{"formula": "trigonal Li6NBr3", "sg": "P-3m1", "experimental value": "Li6NBr3 (Fm-3m): volume 17.59 Å³/atom (diffraction)", "xc": "MACE-MPA-0 (machine-learned potential)", "atomic volume [A^3/atom]": 17}